Simulation summary

cubic MnPd2Ga [Fm-3m] by DFT (PBEsol) => average DOS within approximately ±0.2 eV of the Fermi level 0.487 states/eV per atom, avg. Fermi velocity vF 6.430 10⁵ m/s, spin polarization near EF -20.70 %, maximum local spin moment 3.751 μ_B
trigonal Pu2O2Se [P-3m1] by PBEsol+U+SOC => maximum local spin moment 4.713 μ_B, maximum on-site orbital magnetic moment (absolute value) 3.492 μ_B
monoclinic Fe3PtNi4 [C2/m], (010) in-plane biaxial strain of -4.5% by PET-OMat-S (machine-learned potential) => atomic volume 11.0 Å^3/atom
rhombohedral Y2ScAlO6 [R-3], under uniaxial strain of -0.8% in the [0001] direction by DFT (PBEsol) => strain energy Es 0.608 meV/atom, uniaxial stress (+ tensile, − compressive) -1.872 GPa
monoclinic Sc2AlN3 [Cm] by MACE-MPA-0 (machine-learned potential) => bulk modulus B 142 GPa
trigonal VCrGaC [P-3m1] by RPA@r2SCAN => ΔE relative to the P63mc configuration 0.921 meV/atom
hexagonal HfNi6Ge6 [P6/mmm] by DFT (LDA) => average DOS within approximately ±0.4 eV of the Fermi level 0.585 states/eV per atom
cubic RbNa2Bi [Fm-3m] by hybrid DFT (HSE06) (remark: doubtful: it includes the strain energy of another functional's geometry) => formation energy per atom -0.43 eV atom⁻¹
Pb3ZnSe3Te [Pmm2] by hybrid DFT (HSE06) => calculated band gap Eg 0.77 eV
ScSb3Se4Te2, ultrathin sheet by DFT (LDA) (remark: doubtful) => E_vac − E_VBM 5.85 eV
IrPt2Al4 [C2/m] by DFT (PBEsol) => atomic volume 15.4 Å^3/atom
trigonal PtRuCu2Al6 [P3m1] by MACE-MPA-0 (machine-learned potential) => atomic volume 15.5 Å^3/atom
tetragonal zircon bismuth vanadate [I41/amd], (100) in-plane biaxial strain of +1.6% by DD-r2SCANH => calculated band gap Eg 4.32 eV
triclinic Zn3HgCd6S2Te8 [P1] by MACE-MPA-0 (machine-learned potential) => atomic volume 32.2 Å^3/atom
hexagonal TaCuSi [P63/mmc] by HSE12s => bulk modulus B 202 GPa
orthorhombic cobalt digermanide [Cmce], (100) in-plane biaxial strain of +4.5% by MACE-MPA-0 (machine-learned potential) => strain energy Es 37.73 meV/atom, average in-plane stress (tensile positive) 8.358 GPa
Ba3CoNb2O9 [P-3m1] by DFT (PBEsol) => average DOS within approximately ±0.4 eV of the Fermi level 0.226 states/eV per atom, spin polarization near EF -96.55 %, maximum local spin moment 2.583 μ_B [measured: ordered moment 1.02 μB (for Co, 0.244 K, neutron powder diffraction)]
Hg2Zn3Te5 [R3m] by Stillinger-Weber (force field) => bulk modulus B 49 GPa
hexagonal FeGa2Al6 [P-62m], uud state by DFT (PBEsol) => unit cell dimension a 6.996 angstrom, cell length c 3.268 angstrom, ρ 4.282 g cm⁻³, avg. NN distance rNN 2.512 angstrom
tetragonal Zr5Zn4Al [P4/mmm] by DFT (PBEsol) => atomic volume 18.0 Å^3/atom
cubic CsNa2Bi [Fm-3m], constrained to the CsNa2Sb lattice by HSEsol => effective mass of electrons 0.07 m_e
rhombohedral PtNi2Al4 [R-3m] by SevenNet-l3i5 (machine-learned potential) => elastic stiffness constant C11 112.5 GPa, elastic stiffness constant C12 131.4 GPa, elastic stiffness constant C13 121.2 GPa, elastic stiffness constant C33 195.4 GPa, elastic stiffness constant C44 66.20 GPa
monoclinic C10H4Cl2N4S4 [P21/c] by HSE06+D3(BJ) => calculated minimum direct band gap 1.615 eV
monoclinic Y2Zn2Cu [C2/m] by DFT (r2SCAN) => average DOS within approximately ±0.2 eV of the Fermi level 0.669 states/eV per atom, Voigt–Reuss–Hill shear modulus 27.12 GPa, VRH Young's modulus 72.27 GPa, ν_VRH 0.332, polycrystalline P-wave velocity 4.236 km s⁻¹, speed of sound (shear waves, polycrystal) 2.123 km s⁻¹